DFT results

| formula | symmetry | system | functional | remark | result | experiment |
|---|---|---|---|---|---|---|
| Zn4CuGaAs | P4/mmm | - | LDA | - | DOS within ~0.2 eV of E<sub>F</sub> 0.329 states/eV per atom | - |
| Rh<sub>5</sub>Nb | Cmmm | biaxially strained by +2.4% in the (001) plane | PET-OMAD-S (machine-learned potential) | - | energy relative to the unstrained structure 19.92 meV atom⁻¹; average in-plane normal stress (+ tensile, − compressive) 8.950 GPa | - |
| Mg2SiTe4 | I-42m | - | GLLB-SC | - | conduction-band effective mass 0.67 m_e | - |
| TaN | P-62m | at 6 GPa | r2SCAN | - | lattice parameter a 5.169 Å; cell length c 2.894 Å; crystallographic density D<sub>x</sub> 14.51 g/cm³; average nearest-neighbor distance 2.071 Å; d<sub>min</sub>(Ta–first shell) 2.032 Å; longest Ta–neighbour distance in the first coordination sphere 2.151 Å | TaN (ε, hexagonal, P-62m) at ambient pressure: a = 5.191, c = 2.906 Å, density 13800 kg/m³ |
| Zn<sub>4</sub>CdS<sub>2</sub>Se<sub>3</sub> | R3m | - | r2SCAN | - | lattice parameter a 3.992 Å; cell length c 49.10 Å; crystallographic density D<sub>x</sub> 4.963 g/cm³; average nearest-neighbor distance 2.401 Å | - |
| Al<sub>4</sub>Ga<sub>3</sub>Sr<sub>2</sub>Si | P-4m2 | - | r2SCAN+rVV10 | doubtful: it includes the strain energy of another functional's geometry | formation enthalpy -0.37 eV/atom | - |
| Pb4Bi2O | I4/mmm | - | PBEsol | - | formation enthalpy -0.23 eV/atom | - |
| TiSi | Cmcm | - | LDA | - | formation enthalpy -0.85 eV/atom | TiSi (Pnma): formation enthalpy -39.2 kcal/mol (298 K) |
| Ga<sub>3</sub>GdO<sub>6</sub> | R3 | under uniaxial strain of +2.4% in the [0001] direction | r2SCAN | - | largest atomic spin magnetic moment 6.899 Bohr magnetons; energy relative to the unstrained structure 4.074 meV atom⁻¹; σ<sub>uniaxial</sub> (tensile > 0) 5.052 GPa | - |
| Pt<sub>6</sub>VTa | Cmmm | - | HSE06 | - | cell volume per atom 15.1 A^3/atom | - |
| VTi<sub>2</sub>CN<sub>2</sub> | Cm | - | HSE06 | doubtful: it includes the strain energy of another functional's geometry | formation enthalpy -1.02 eV/atom | - |
| InBa<sub>5</sub> | P4/mmm | biaxially strained by +2.4% in the (100) plane, cell otherwise fixed | r2SCAN | without LO-TO splitting | ω<sub>max</sub>(Γ) 80 cm⁻¹ | - |
| CoCu2Ni | C2/m | - | r2SCAN | - | DOS within ~0.4 eV of E<sub>F</sub> 0.730 states/eV per atom; spin polarisation in the vicinity of the Fermi level -49.17 %; highest Γ-point phonon frequency of the simulation cell 289.1 cm⁻¹; largest atomic spin magnetic moment 1.937 Bohr magnetons; formation energy referenced to the R-3m phases of CoNi<sub>3</sub> and CoCu<sub>3</sub> 33.02 meV atom⁻¹ | - |
| AuLaS<sub>2</sub> | R-3m | - | vdW-DF | doubtful: it includes the strain energy of another functional's geometry | formation enthalpy -1.47 eV/atom | - |
| NiTa<sub>3</sub> | Pm-3n | in the V<sub>3</sub>Ni lattice | r2SCAN+rVV10 | - | DOS within ~0.2 eV of E<sub>F</sub> 0.777 states/eV per atom; largest atomic spin magnetic moment 0.000 Bohr magnetons | - |
| Ni<sub>2</sub>ZrSc | Fm-3m | - | PBEsol | - | crystallographic density D<sub>x</sub> 6.759 g/cm³; average nearest-neighbor distance 2.725 Å; lattice parameter a 6.293 Å; mean distance between the nickel site and the 8 closest atoms 2.725 Å | - |
| Ga<sub>2</sub>La<sub>3</sub> | I4/mmm | biaxially strained by -1.5% in the (001) plane | PBEsol | without LO-TO splitting | ω<sub>max</sub>(Γ) 136 cm⁻¹ | - |
| La<sub>2</sub>AsTe | P4/mmm | in the La<sub>2</sub>AsSe lattice | LDA | - | calculated energy band gap 0.00 eV | - |
| As2SSe2 | R-3m | -1.5% biaxial strain in the (0001) plane | SevenNet-l3i5+D3(BJ) (machine-learned potential) | - | cell volume per atom 20.4 A^3/atom | - |
| Zr<sub>3</sub>N<sub>2</sub> | R-3m | - | PET-MAD-S 1.6 (machine-learned potential) | - | cell volume per atom 15.0 A^3/atom | - |
| W<sub>2</sub>P<sub>3</sub> | P-6m2 | - | HSE06 | without LO-TO splitting | ω<sub>max</sub>(Γ) 580 cm⁻¹ | - |
| Al<sub>4</sub>PBiSb<sub>2</sub> | R3m | - | HSE06 | - | calculated energy band gap 0.43 eV | - |
| Sn<sub>2</sub>LiNaBr<sub>6</sub> | R3 | - | r2SCAN | - | conduction-band effective mass 0.90 m_e | - |
| VTl2F4 | I4/mmm | - | LDA+SOC | - | DOS within ~0.2 eV of E<sub>F</sub> 0.575 states/eV per atom; largest atomic spin magnetic moment 2.287 Bohr magnetons; largest magnitude of the atomic orbital moment μ<sub>L</sub> 0.049 Bohr magnetons | - |
| Sr<sub>2</sub>SF<sub>2</sub> | I4/mmm | - | r2SCAN | - | conduction-band effective mass 0.76 m_e | - |
| Pt<sub>3</sub>Sc<sub>2</sub>Ca | P4/mmm | - | HSE06 | - | DOS within ~0.2 eV of E<sub>F</sub> 0.464 states/eV per atom | - |
| Li4CaN2 | I41/amd | - | PBEsol+D3 | - | cell volume per atom 12.6 A^3/atom | - |
| AgMg<sub>2</sub>Sb | Fm-3m | - | PBEsol | - | polycrystalline shear modulus in the Voigt-Reuss-Hill approximation 21.78 GPa; E<sub>VRH</sub> 58.00 GPa; elastic stiffness constant C<sub>11</sub> 91.57 GPa; elastic stiffness constant C<sub>12</sub> 40.37 GPa; elastic stiffness constant C<sub>44</sub> 19.54 GPa; Poisson's ratio from the Hill-averaged bulk and shear moduli 0.332 | - |
| AgPt | Pmmn | - | HSE06 | doubtful | DOS within ~0.2 eV of E<sub>F</sub> 0.320 states/eV per atom; mean Fermi velocity ⟨v<sub>F</sub>⟩ 9.578 10⁵ m/s | - |
| Ti3Ni3GeSi2 | P-62m | - | PBEsol | - | cell volume per atom 13.1 A^3/atom | - |
| NiTi<sub>2</sub> | I4/mmm | - | PBEsol | - | cell volume per atom 14.1 A^3/atom | NiTi2 (Fd-3m): volume 15.11 Å³/atom (diffraction) |
| CuIn3Sb2Te2 | P-4m2 | - | HISS | - | calculated smallest direct gap 0.906 eV; hole effective mass (harmonic mean over directions) 0.154 m_e | - |